Simulation summary

| Formula | Symmetry | System | expt. | Method | Remark | Result |
|---|---|---|---|---|---|---|
| Mg3As2 | Fdd2 | (100) surface | - | r2SCAN+rVV10 | - | surface energy 0.80 J/m^2 |
| TlCs₂P₇(0 0 1) slab | Cc | - | - | r2SCAN+rVV10 | perhaps lowered by a distortion | surface energy 0.24 J/m^2 |
| indium(III) bromide | P3̄ | - | InBr3 (C2/m): volume 30.33 Å³/atom (diffraction) | r²SCAN | - | V/N 31.5 Å³/atom |
| sillimanite (Al2SiO5) | Pnma | (010) surface | - | r²SCAN | - | ionisation energy 8.25 eV |
| CsRbK2Pd2P4 | Amm2 | - | - | r2SCAN+rVV10 | - | mass per unit volume 3.89 g/cc; ΔE vs. competing phases 2 meV/atom; cohesive energy 3.31 eV/atom |
| Sn₂K₂O₃ | C2/m | - | - | HSE06 | - | theoretical bandgap energy 1.73 eV |
| GeRuS | Pmn21 | - | - | r2SCAN+rVV10 | - | net magnetization 0.00 μB/atom |
| BeV₃N | Cmcm | spin-orbit: if heavy | - | linear response in r2SCAN | - | electron-phonon coupling parameter λ_el-ph 0.40 |
| Sc₃Ca₄N₅ | R3̄m | - | - | phonons alone in PBEsol, at 300 K | - | electron MFP at 300 K 77.3 nm |
| WTiMg₂N₄ | I4̄m2 | - | - | r²SCAN | - | B_0 254 GPa |
| vanadium disilicide(0 2 1) slab | Ccce | - | - | r²SCAN | - | surface energy 2.15 J/m^2 |
| ZnAgF₅ | C2/c | - | - | r2SCANh | - | theoretical bandgap energy 1.84 eV |
| CaTl₂Se₂ | R3̄m | - | - | r2SCAN+rVV10 | - | net magnetization 0.00 μB/atom |
| MgCu₇Y₈O₂₀ | P1 | - | - | r2SCAN+U | - | theoretical minimum direct energy gap 1.72 eV |
| Ru₇B₃ | P6₃mc | - | - | r²SCAN | - | net magnetization 0.00 μB/atom |
| Bi₆PoTe₂ | P3̄m1 | - | - | r2SCAN+D4 | - | formation energy from the elements -0.01 eV/atom |